Benchmark for C8H12O2 (P-1)

Volume: calculated: r2SCAN+rVV10 7.9 Å³/atom | expt.: 8.52 Å³/atom (200 K, diffraction)